Calculated properties

According to DFT (PBE), Sb_Si (site 2 of 2) in GeO8Si3 (C2) (1-in-6 replacement) has a calculated maximum gap around the Fermi energy of 2.681 eV and a calculated ε(lowest unoccupied) − ε(highest occupied) of 0.612 eV.
At the revPBE level, HfN6Nb2TiZr2 (Amm2) (remark: doubtful: the cell and its end members may not have kept one structure) shows a mixing enthalpy with respect to I4mm HfZrNbN3 and I4mm TiZrNbN3 of 3.505 meV/atom.
According to DFT (r2SCAN), Fe_Pd in Ni5Pd2Pt (P4/mmm) (12.5% Fe doping) has a DOS within ~0.4 eV of E_F of 1.046 states/eV per atom, a spin polarisation near the Fermi level of -70.16 %, a total magnetic moment per cell of 22.92 μ_B and a maximum spin magnetic moment on a single atom of 3.223 μ_B.
At the DFT (PBEsol) level, Pd3Pt2RuSi3 (Amm2) shows a density ρ of 11.68 g/cm^3, a mean NN distance of 2.414 Å, a lattice parameter a of 3.650 Å, a b-axis lattice constant of 11.12 Å, a unit-cell parameter c of 6.269 Å and an avg. distance from Ru to its 4 NNs of 2.371 Å.
According to DFT (r2SCAN), a (110) slab of GaLi2Rh (F-43m) (4.2-Å-thick slab) has a DOS within ~0.2 eV of E_F of 0.416 states/eV per atom.
At the PBE+D3(BJ) level, Ga2SeS (P-3m1) shows a calculated maximum gap around the Fermi energy of 1.169 eV and a calculated ε(lowest unoccupied) − ε(highest occupied) of 1.169 eV.
At the DFT (PBE) level, CeCu2Ge2 (I4/mmm) shows a maximum spin magnetic moment on a single atom of 0.597 μ_B. Experiment gives it an ordered moment of 1.04 μB (tetragonal, single crystal, for Ce, 1.5 K, neutron diffraction).
At the DFT (PBEsol) level, a 2D slab of HfSeTe (P3m1) (3-layer stack) shows a DOS within ~0.2 eV of E_F of 0.227 states/eV per atom.